MnP-type PtGe [Pnma], (010) surface, 9.2 Å film
functional: r2SCAN
vacuum work function: 5.0 eV

AlB2-type TaB2 [P6/mmm, hexagonal], Pb on the Ta site, substitution level 1/8
functional: r2SCAN
N(E) within ~0.4 eV of EF: 0.347 states/eV per atom

Ga3Al2InN6 [P31m, trigonal]
functional: SevenNet-0+D3(BJ) (machine-learned potential)
E_form: -0.8 eV per atom

NbMoB4 [Pmmm], neutral Nb-on-Mo antisite, 24-atom cell, from the pure elements
functional: PET-OMat-S (machine-learned potential)
formation energy E_f: -1.1 eV

(100)-oriented Pb3STe2 surface [I4/mmm, tetragonal], 6.7 Å thin film
functional: PBEsol
vacuum work function: 4.4 eV

cubic PdSe2, As on the Se site, substitution level 1/16
functional: PBEsol
N(E) within ~0.4 eV of EF: 0.552 states/eV per atom

cassiterite (SnO2), (100) facet, 7.2 Å thin film
functional: PBE
ionisation energy: 8.0 eV
measured: SnO2 (rutile, P42/mnm): ionisation energy 8.5 eV

Ag6InGa [P4/mmm, tetragonal]
functional: PBEsol
cell volume per atom: 17 Å3/atom

(100)-oriented Ba2PdO3 surface [Immm, orthorhombic], 9.7 Å thin film
functional: PET-MAD-S 1.6 (machine-learned potential)
E_surf: 1.3 J/m²

(11-20)-oriented w-InN surface, 3.5 Å thin film
functional: LDA
mean distance to the closest neighbouring atom: 2.026 angstrom
geometric slab thickness excluding atomic radii: 1.790 angstrom
shortest nearest-neighbor distance: 2.026 angstrom

CdInGaS4 [Ama2, orthorhombic]
functional: r²SCAN+D3(BJ)
harmonic mean of the directional hole effective masses: 0.720 m0

InGaTe2, Pb on the Ga site in a sheet, substitution level 1/9
functional: PBE
substitutional energy: 0.9 eV

(11-20)-oriented InGa2As3 surface [P3m1, trigonal], 6.3 Å thin film
functional: PBE
E_surf: 0.5 J/m²

(11-20)-oriented BeZn2S3 surface [P3m1, trigonal], 7.3 Å thin film
functional: LDA
remark: doubtful: it includes the strain energy of another functional's geometry
E_surf: 0.6 J/m²

Hg7Se2Te5 [Cm]
functional: PBE
theoretical bandgap: 0.0 eV

(100)-oriented SnGeO4 surface [Cmmm, orthorhombic], 9.7 Å thin film
functional: RPBE
ionisation energy: 7.5 eV

(11-20)-oriented ScAlN2 surface [P3m1, trigonal], 8.3 Å thin film
functional: HSE06
ionisation energy: 5.0 eV

HfZrN2 [P-6m2, hexagonal], vanadium on the Zr site, substitution level 1/9
functional: TPSS
N(E) within ~0.4 eV of EF: 0.288 states/eV per atom

RuNiSi2 [P21, monoclinic]
functional: r2SCAN
cell volume per atom: 12 Å3/atom

WHfS2Se2 [P3m1, trigonal], neutral vacancy on the Se sublattice (next to 3 Hf), 24-atom supercell
functional: rev-vdW-DF2
N(E) within ~0.4 eV of EF: 0.259 states/eV per atom

WSeTe [P-6m2, hexagonal], Cr on the W site (next to 6 Se), substitution level 1/8
functional: SevenNet-0 (machine-learned potential)
remark: doubtful: it includes the strain energy of another functional's geometry
substitutional energy: 0.7 eV

Mo3ReS5Te3 [Cm, monoclinic], 2D slab, 1 layer thick
functional: PBE+D3(BJ)
N(E) within ~0.2 eV of EF: 0.448 states/eV per atom

(100)-oriented MnFe5 surface [C2/m, monoclinic], 6.8 Å thin film
functional: SevenNet-0 (machine-learned potential)
E_surf: 1.6 J/m²

FeCo2Pt3 [C2/m, monoclinic]
functional: PBE
N(E) within ~0.2 eV of EF: 1.086 states/eV per atom
spin polarization P close to the Fermi level: -63.85 %
largest atomic spin magnetic moment: 3.030 μ_B